First-principles data

Task: estimate the r²SCAN result for Sc2Sr2O5 in Ima2.
Answer: volume 14.9 Å³/atom

Q: What does r2SCANh give for VTi15O24 in P1?
A: The volume is 10.5 Å³/atom.

Q: What does r²SCAN give for SnNiSb2 in Immm?
A: The volume is 23.9 Å³/atom.

Q: What does r²SCAN give for In5Sc3 in Cmmm?
A: The volume is 22.5 Å³/atom.

Task: estimate the r²SCAN result for Ca3Al2O6 in C2/m.
Answer: volume 15.1 Å³/atom
When Ca3Al2O6 (Pm-3m) is measured, the volume is 13.43 Å³/atom (diffraction).

Task: estimate the HSE06 result for SnGd4Se3 in I4/mmm.
Answer: volume 26.4 Å³/atom

Task: estimate the r²SCAN result for Sn5S6 in P-1.
Answer: volume 27.2 Å³/atom

Task: estimate the r²SCAN result for MnPd4 in I4/m.
Answer: volume 14.9 Å³/atom

Task: estimate the HSE06+D3 result for Cd4TeSe3 in P-43m.
Answer: volume 29.1 Å³/atom

Q: What does r²SCAN give for RuGe2 in C2/m?
A: The volume is 15.6 Å³/atom.

Task: estimate the r²SCAN result for SnGaCo2 in Fm-3m.
Answer: volume 13.4 Å³/atom

Q: What does r²SCAN give for ZnV3 in Cmmm?
A: The volume is 13.4 Å³/atom.

Q: What does r2SCAN+rVV10 give for AgInTe2 in I-42d?
A: The volume is 33.5 Å³/atom.
When AgInTe2 (I-42d) is measured, the volume is 33.02 Å³/atom (diffraction).

Q: What does r2SCAN+rVV10 give for SnTl2Cl6 in Fm-3m?
A: The volume is 26.7 Å³/atom.
Measurements on it find a volume of 27.53 Å³/atom (diffraction).

Q: What does r²SCAN give for Zr3Si2 in P4/mbm?
A: The volume is 18.7 Å³/atom.

Q: What does r2SCAN+rVV10 give for BaLi4Sb2 in R-3m?
A: The volume is 24.6 Å³/atom.